{"formula": "Ba2LaBiO6", "sg": "Fm-3m", "xc": "DFT (r2SCAN)", "density ρ [g/cm3]": 6.90, "decomposition energy (negative if stable) [meV per atom]": 29, "crystal binding energy relative to isolated atoms [eV atom⁻¹]": 5.30}
{"formula": "Ca2LuSbO6", "sg": "R3", "xc": "r2SCANh", "theoretical energy gap [eV]": 5.32}
{"formula": "HoCoGa5", "sg": "P4/mmm", "xc": "DFT-PBE", "remark": "4f moments left out", "net magnetic moment μ [Bohr magnetons per atom]": 0.00}
{"formula": "BaMg4GeAs2", "sg": "P4/mmm", "xc": "r2SCAN+rVV10", "mean sound velocity (Debye average) [km s⁻¹]": 2.61, "maximum sound velocity over all directions [km s⁻¹]": 5.41, "slowest speed of sound in any crystal direction [km s⁻¹]": 1.60, "acoustic impedance Z (polycrystal) [MRayl]": 17.7, "minimum lattice thermal conductivity at 300 K (Cahill model) [W m⁻¹ K⁻¹]": 0.59}
{"formula": "Ac3SiBi2", "sg": "C2/m", "xc": "DFT (r2SCAN)", "net magnetic moment μ [Bohr magnetons per atom]": 0.00}
{"formula": "K2ZnS2", "sg": "Ibam", "xc": "an optimally tuned hybrid with spin-orbit coupling", "theoretical energy gap [eV]": 4.91, "measured": "band gap = 3.9 eV (powder, diffuse reflectance)"}
{"formula": "RhNb3S6", "sg": "P6322", "xc": "DFT (r2SCAN)", "density ρ [g/cm3]": 5.46, "crystal binding energy relative to isolated atoms [eV atom⁻¹]": 5.44, "density of states at the Fermi level [per eV per atom]": 0.293}
{"formula": "Rb2WO4", "sg": "Fddd", "xc": "DFT-PBE", "ΔHf [eV atom⁻¹]": -2.21}
{"formula": "Ba2CoRuO6", "sg": "P63mc", "xc": "r2SCAN+U", "volume per atom [Å³ per atom]": 13.2}
{"formula": "La2PtSi3", "sg": "C2221", "xc": "the RPA on formation and cohesion (on PBEsol's orbitals)", "RPA formation energy [eV atom⁻¹]": -0.99}
{"formula": "NaLi2P", "sg": "Fm-3m", "xc": "hybrid DFT (HSE06)", "theoretical minimum direct energy gap [eV]": 3.21}
{"formula": "Pt2SiS4", "sg": "P4/nmm", "xc": "r2SCAN+rVV10", "density ρ [g/cm3]": 5.82, "decomposition energy (negative if stable) [meV per atom]": 178, "crystal binding energy relative to isolated atoms [eV atom⁻¹]": 4.64}
{"formula": "Co3OF4", "sg": "Imm2", "xc": "r2SCAN+U", "ΔHf [eV atom⁻¹]": -2.05}
{"formula": "LiCdI3", "sg": "P3m1", "xc": "hybrid DFT (HSE06)", "theoretical energy gap [eV]": 2.66}
{"formula": "Ca6YIr2", "sg": "C2/c", "xc": "DFT (r2SCAN)", "density ρ [g/cm3]": 4.26, "decomposition energy (negative if stable) [meV per atom]": -6, "crystal binding energy relative to isolated atoms [eV atom⁻¹]": 3.80, "density of states at the Fermi level [per eV per atom]": 0.56}
{"formula": "K3NaW2Tc2O12", "sg": "R-3m", "xc": "r2SCAN+rVV10", "theoretical minimum direct energy gap [eV]": 0.69}
{"formula": "Cs2PbF6", "sg": "Fm-3m", "xc": "HSEsol", "ΔHf [eV atom⁻¹]": -2.49}
{"formula": "TlMnRhSe3", "sg": "P63mc", "xc": "DFT (r2SCAN)", "ΔHf [eV atom⁻¹]": -0.62}
{"formula": "RbNbF6", "sg": "R-3", "xc": "r2SCAN0", "net magnetic moment μ [Bohr magnetons per atom]": 0.00}
{"formula": "BrF2", "sg": "P1", "xc": "diffusion Monte Carlo on cohesion (with LDA's fixed nodes, against r2SCAN+rVV10)", "DMC correction to the cohesive energy [eV atom⁻¹]": -0.29}
{"formula": "Zn2P2S6", "sg": "P-1", "xc": "DFT (r2SCAN)", "density ρ [g/cm3]": 2.89, "decomposition energy (negative if stable) [meV per atom]": 26, "crystal binding energy relative to isolated atoms [eV atom⁻¹]": 3.25, "measured": "Zn2P2S6 (monoclinic, C2/m): density = 3.24 g/cm³ (calculated from X-ray cell)"}
{"formula": "Rb2PaWO6", "sg": "Fm-3m", "xc": "hybrid DFT (HSE06)", "volume per atom [Å³ per atom]": 14.7}
{"formula": "UNI", "sg": "P4/nmm", "xc": "r2SCAN+rVV10", "volume per atom [Å³ per atom]": 24.0, "measured": "volume = 24.43 Å³/atom (diffraction)"}
{"formula": "Fe2WTe4", "sg": "I-42m", "xc": "DFT (r2SCAN)", "theoretical minimum direct energy gap [eV]": 0.97}
{"formula": "Mn5NbO12", "sg": "C2/m", "xc": "DFT (r2SCAN)", "remark": "the magnetic order is undecided", "net magnetic moment μ [Bohr magnetons per atom]": 0.00}
{"formula": "Cu2S", "sg": "P43212", "xc": "DFT (r2SCAN)", "B0 [GPa]": 103}
{"formula": "CsCdBr3", "sg": "Pm-3m", "xc": "DFT-PBE", "ΔHf [eV atom⁻¹]": -1.25, "measured": "CsCdBr3 (P63/mmc): formation enthalpy = -743 kJ/mol (powder, 298.1 K, solution calorimetry)"}
{"formula": "CrP2O7", "sg": "P21", "xc": "DFT (r2SCAN)", "ΔHf [eV atom⁻¹]": -2.25}
{"formula": "ordered PtHg0.5Zn0.5", "sg": "P4/mmm", "xc": "DFT (r2SCAN)", "density ρ [g/cm3]": 17.17, "decomposition energy (negative if stable) [meV per atom]": 49, "crystal binding energy relative to isolated atoms [eV atom⁻¹]": 3.66, "density of states at the Fermi level [per eV per atom]": 0.23}
{"formula": "Lu3O4Cl", "sg": "R-3m", "xc": "DFT-PBE", "net magnetic moment μ [Bohr magnetons per atom]": 0.00}
{"formula": "Sc5CAs3", "sg": "P63/mcm", "xc": "PET-OMat, harmonic (on a structure that the potential relaxed and DFT didn't)", "frequency of the softest zone-centre optic mode with a machine-learning interatomic potential (negative when imaginary) [1/cm]": 50, "highest zone-centre mode wavenumber from an ML force field neglecting LO/TO splitting [1/cm]": 609, "lowest cell-doubling zone-boundary phonon frequency (MLIP, imaginary modes shown as negative) [1/cm]": 45, "MLIP minimum phonon frequency ω_min (negative if imaginary, otherwise 0) [1/cm]": 0, "highest phonon frequency from a machine-learned interatomic potential [1/cm]": 609, "mean phonon frequency ⟨ω⟩ (MLIP) [1/cm]": 211}
{"formula": "NiMnAl2O6", "sg": "R3", "xc": "r2SCAN+U", "net magnetic moment μ [Bohr magnetons per atom]": 0.10}